Calculated properties

Ti2Ag (Fmmm) by PBEsol+DMFT → calculated energy band gap 0.0 eV
Cs4Sr2Cl4IBr3 (Amm2) by DFT-PBEsol → calculated energy band gap 4.2 eV
TaNiCu2 (Pmmn) by PBEsol+DMFT → calculated energy band gap 0.0 eV
K2HgSiTe4 (I-42m), +0.75% uniaxial strain along [001] by DFT-HSE06 → calculated energy band gap 1.6 eV
TiNbSb (P4/nmm) by HISS → calculated energy band gap 0.0 eV
antiperovskite Ba3SnO (Pm-3m), +3.6% biaxial strain in the (110) plane by rSCAN → calculated energy band gap 0.0 eV
Ga4Te2SeS (R3m) by B1WC → calculated energy band gap 1.3 eV
Al2SbBi (P-4m2), on the lattice of Ga2SbBi by DFT-HSE06 → calculated energy band gap 1.2 eV
C26H17F2NO4 (P-1), at 6 GPa by DFT (LDA) → calculated energy band gap 2.4 eV
Sr3Bi2O4Te2 (R-3m) by rev-vdW-DF2 → calculated energy band gap 0.9 eV
CoPtRu2Si5 (P3m1) by DFT-HSE06 → calculated energy band gap 0.0 eV
AsSe2 (C2/m) by r2SCAN+D3(BJ) → calculated energy band gap 0.7 eV
PbHgS2 (P3m1), at 2 GPa by DFT (LDA) → calculated energy band gap 0.7 eV
TaTiW2Mo2 (I4/mmm) by DFT-HSE06 → calculated energy band gap 0.0 eV
MgTiCl6 (R-3) by GW (G0W0 from PBE) → calculated energy band gap 4.0 eV
Pt8Ge (I4/mmm) by optB86b-vdW → calculated energy band gap 0.0 eV
Ru4IrCoSi2 (P-4m2) by PBEsol+DMFT → calculated energy band gap 0.0 eV
Na3VSSe3 (R3m), on the lattice of Ag3VSSe3 by DFT-HSE06 → calculated energy band gap 2.5 eV
SrGa6 (Pm-3m) by DFT-HSE06 → calculated energy band gap 0.0 eV
ZnN6 (C2), at 6 GPa by DFT-HSE06 → calculated energy band gap 3.9 eV
Mg3Cd2ZnTe6 (P-4m2) by HSE12s → calculated energy band gap 2.4 eV
CoI3 (C2/m), +0.8% uniaxial strain along [010] by rev-vdW-DF2 → calculated energy band gap 0.5 eV
fergusonite YNbO4 (C2/c) by LAK → calculated energy band gap 4.3 eV; vs measured: optical gap 4.4 eV (luminescence excitation spectrum)
Ca4CdSn2 (R-3m), at 4 GPa by OFR2 → calculated energy band gap 0.0 eV
Cs2NaTbCl6 (Fm-3m) by DFT-HSE06 → calculated energy band gap 6.2 eV; vs measured: Cs2NaTbCl6 (Fm-3m): optical gap 5.08 eV (nanostructure, UV-vis absorption)
ZrNiAuSi2 (I-4m2) by AM05 → calculated energy band gap 0.0 eV
In2Ge2S7 (Fd-3m), at 6 GPa by DFT-HSE06 → calculated energy band gap 0.0 eV
InScCl6 (C2) by DFT (LDA) → calculated energy band gap 3.2 eV
CaAgPb2 (P4/nmm) by DFT-r2SCAN → calculated energy band gap 0.0 eV
Sr4Tl2Ge2BiAs (Pm) by DFT-r2SCAN → calculated energy band gap 0.0 eV
Mg2CdZnSe4 (I-42m) by DFT-r2SCAN → calculated energy band gap 2.2 eV
ZnGa2Se4 (Fd-3m), -4.5% uniaxial strain along [110], other dimensions held by DFT-HSE06 → calculated energy band gap 1.1 eV; vs measured: unstrained ZnGa2Se4 (phase not stated): band gap 2.2 eV (298 K, approximate)